Calculated properties

DFT-r2SCAN gives CaRuRhB<sub>2</sub> (space group I-4m2) a calculated band gap of 0.00 eV.
DFT-r2SCAN gives Zr<sub>2</sub>PdSb<sub>3</sub> (space group P-4m2) a calculated band gap of 0.00 eV.
DFT-HSE06 gives Lu<sub>2</sub>PuO<sub>6</sub> (space group Immm) a calculated band gap of 1.75 eV.
DFT-HSE06 gives Ca<sub>2</sub>SeI<sub>2</sub> (space group R-3m) a calculated band gap of 3.75 eV.
DFT-r2SCAN gives YTi<sub>3</sub>Fe<sub>8</sub> (space group R3m) a calculated band gap of 0.00 eV.
r2SCAN+rVV10 gives C<sub>12</sub>H<sub>7</sub>Cl<sub>3</sub> (space group Cc) a calculated band gap of 3.33 eV.
DFT-HSE06 predicts that C<sub>16</sub>H<sub>8</sub>Cl<sub>2</sub>N<sub>6</sub>NiO<sub>4</sub> (space group P-1) has a calculated band gap of 1.80 eV.
DFT-r2SCAN gives skutterudite LaOs<sub>4</sub>P<sub>12</sub> a calculated band gap of 0.00 eV. As measured, it has a band gap of 0 eV (a metal, no gap).
DFT-HSE06 predicts that Ba3TeO4Cl2 (space group Amm2) has a calculated band gap of 4.71 eV.
DFT-r2SCAN predicts that Rb<sub>2</sub>U<sub>3</sub>O<sub>8</sub>(TeO<sub>3</sub>)<sub>2</sub> (space group P-1) has a calculated band gap of 2.25 eV.
DFT-HSE06 predicts that RbInVBr<sub>6</sub> (space group P-31c) has a calculated band gap of 2.62 eV.
DFT-HSE06 gives Cs3UI2Cl6 (space group C2/m) a calculated band gap of 1.69 eV.
GW (G0W0 from HSE06) predicts that Ge2TeSe (space group R-3m) has a calculated band gap of 0.56 eV.
DFT-r2SCAN gives FePd8Zn2 (space group Immm) a calculated band gap of 0.00 eV.
DFT-HSE06 predicts that RbCdGeAs<sub>2</sub> (space group P-1) has a calculated band gap of 1.35 eV.
DFT-HSE06 predicts that NaSr<sub>2</sub>CmTi<sub>4</sub>O<sub>12</sub> (space group P-42m) has a calculated band gap of 3.40 eV.
DFT-HSE06 predicts that VFe<sub>2</sub>Co (space group P4/mmm) has a calculated band gap of 0.00 eV.
DFT-r2SCAN predicts that Ca2Pd3AgGe4 (space group P-4m2) has a calculated band gap of 0.00 eV.
r2SCAN+rVV10 gives La<sub>2</sub>InBi<sub>5</sub> (space group Cmmm) a calculated band gap of 0.00 eV.
DFT-HSE06 gives Ni<sub>5</sub>SnS<sub>2</sub> (space group I4/mmm) a calculated band gap of 0.00 eV.
DFT-HSE06 gives C10H15NO2S (space group P21) a calculated band gap of 6.14 eV.
DFT-r2SCAN predicts that Nb<sub>3</sub>AlN (space group Cmcm) has a calculated band gap of 0.00 eV.
DFT-HSE06 predicts that BaRe<sub>2</sub>O<sub>8</sub> (space group P-3m1) has a calculated band gap of 5.48 eV.
DFT-r2SCAN predicts that SrAu<sub>2</sub>ZnSn (space group I-4m2) has a calculated band gap of 0.00 eV.